| formula | space group | system | method | remark | result | observed |
|---|---|---|---|---|---|---|
| MnMoWV | F4̄3m | neutral Mo vacancy, 32-atom cell, from the pure elements | r2SCAN meta-GGA | doubtful: the cells may be in different spin or electronic states, so their differences needn't come from the stated change | formation energy 1.69 eV | - |
| CuCaAs | I4₁md | - | MACE-MPA-0 (machine-learned potential) | - | elastic constant C44 30.70 GPa; Poisson's ratio (Hill average) 0.278; longitudinal speed of sound in a polycrystal 4.758 km/s; transverse speed of sound in a polycrystal 2.638 km/s; elastic Debye temperature 319.3 K | - |
| PdRhHf₄ | Cmmm | - | PET-MAD-S 1.6 (machine-learned potential) | - | volume 18.9 Å³ per atom | - |
| Ti₃Si | Pm3̄n | - | HSE06 hybrid DFT | - | density of states within about 0.4 eV of the Fermi level 1.078 states/eV per atom | - |
| Y3ScIn4N8 | Cm | Pb substituting for In (site 3 of 4), 1 in 8 | r²SCAN+rVV10 | - | substitution energy 2.14 eV | - |
| Zn₄Ag₄TaSc₇ | C2/m | far pair | PET-OMAD-S (machine-learned potential) | - | interaction energy of the pair (negative for attraction) -0.003 eV | - |
| α-GeSe | Pnma | C substituting for Se, 1 in 16 | r²SCAN+rVV10 | - | lattice constant a 10.89 Å; lattice constant b 3.739 Å; lattice constant c 4.632 Å; mean distance from the doped site to its 3 nearest neighbours 1.945 Å; change in volume per atom -0.907 % | - |
| L12 AgPt₃ | - | Pb at the Ag position, 12.5% Pb | TASK | - | density of states within about 0.4 eV of the Fermi level 0.784 states/eV per atom | - |
| L10 NiFe | - | - | r2SCAN meta-GGA | - | density of states within about 0.4 eV of the Fermi level 0.621 states/eV per atom; spin polarisation near the Fermi level -58.56 %; largest spin moment on one atom 2.937 μB | Fe0.5Ni0.5 (alloy, Fm-3m): ordered moment 2.6 μB (for Fe, neutron diffraction and magnetometry) |
| AlAuV₄B₂ | Amm2 | - | HSE06 hybrid DFT | - | density of states within about 0.4 eV of the Fermi level 0.342 states/eV per atom | - |
| Ag₄HfMg₅ | P4/mmm | neutral Hf vacancy, 40-atom cell, from the pure elements | DFT (PBEsol) | - | formation energy 1.83 eV | - |
| Ga₃InN₃As | Cm | - | DFT-LDA | - | density of states within about 0.4 eV of the Fermi level 0.067 states/eV per atom | - |
| HfZr3Nb | P-1 | - | r²SCAN+SOC | - | density of states within about 0.2 eV of the Fermi level 1.170 states/eV per atom | - |
| Au₂InSb | P4/mmm | - | r2SCAN meta-GGA | - | lattice constant a 4.011 Å; lattice constant c 5.723 Å; density 11.37 g/cm³; mean distance to the nearest neighbour 2.836 Å; shortest distance between two atoms 2.836 Å | - |
| Ga₄Pd₂RuCa | R3̄m | neutral Ca vacancy, 32-atom cell | DFT-LDA | - | density of states within about 0.4 eV of the Fermi level 0.413 states/eV per atom | - |
| InGa3N4 | R3m | - | HSE06 hybrid DFT | - | theoretical widest gap near the Fermi level 1.726 eV; theoretical gap between filled and empty levels 1.726 eV | InGa3N4 (alloy, P63mc): band gap 2.55 eV (film, 105 nm, 295 K, optical transmission) |